Simulation summary

When tetragonal calcium carbide [I4/mmm] (+2.4% (100) biaxial strain) is calculated with optB88-vdW, the volume per atom is 16.3 Å³/atom. When unstrained CaC2 (P-1) is measured, the volume is 16.32 Å³/atom (diffraction). When gallium phosphide (-0.75% (001) biaxial strain) is calculated with DFT (PBEsol), the volume per atom is 19.9 Å³/atom. In the lab, unstrained GaP (F-43m) shows a volume of 20.24 Å³/atom (diffraction). We ran DFT (PBE) on perovskite KMgF3 [Pm-3m] and found that its volume per atom is 13.4 Å³/atom. Experiment gives KMgF3 (Pm-3m) a volume of 12.67 Å³/atom (diffraction). When zinc selenide is calculated with DFT (PBE), the volume per atom is 23.5 Å³/atom. When it is measured, the volume is 22.76 Å³/atom (diffraction). When zinc-blende cadmium sulfide (+1.2% uniaxial strain parallel to [111]) is calculated with PET-OMat-S+D3(BJ) (machine-learned potential), the volume per atom is 25.3 Å³/atom. When unstrained CdS (F-43m) is measured, the volume is 24.81 Å³/atom (diffraction). When tetragonal Ge3Si [P-4m2] (+3% (001) biaxial strain) is calculated with DFT (PBEsol), the volume per atom is 22.8 Å³/atom. We ran DFT (r2SCAN) on TiWTaAl [F-43m] and found that its volume per atom is 16.2 Å³/atom. We ran revPBE on HfNbC2 [P4/mmm] and found that its volume per atom is 12.0 Å³/atom. When cubic zirconium titanium carbide (ZrTi3C4) [Pm-3m] is calculated with DFT (PBE), the volume per atom is 11.0 Å³/atom. We ran DFT (r2SCAN) on hcp zirconium (+1.2% uniaxial strain parallel to [11-20]) and found that its volume per atom is 23.6 Å³/atom. Measurements on unstrained Zr (P63/mmc) find a volume of 23.28 Å³/atom (diffraction). We ran PET-OMat-S (machine-learned potential) on Nb6GaSn [Pm-3] and found that its volume per atom is 18.2 Å³/atom. When beta-cristobalite SiO2 [I-42d] (-3% biaxial strain in the (001) plane) is calculated with BKS (force field), the volume per atom is 16.0 Å³/atom. In the lab, unstrained SiO2 (P3221) shows a volume of 12.55 Å³/atom (diffraction). We ran DFT (PBE) on cubic intermetallic TaNbAl2 [Fm-3m] and found that its volume per atom is 16.8 Å³/atom. We ran DFT (r2SCAN) on rhombohedral WVCO [R3m] and found that its volume per atom is 10.3 Å³/atom. We ran DFT (PBEsol) on rhombohedral aluminum zirconium carbide (AlZrC2) [R-3m] and found that its volume per atom is 11.3 Å³/atom. We ran DFT (PBEsol) on tetragonal sodium magnesium zinc arsenide (Na4Mg3ZnAs4) [I-42m] and found that its volume per atom is 22.0 Å³/atom.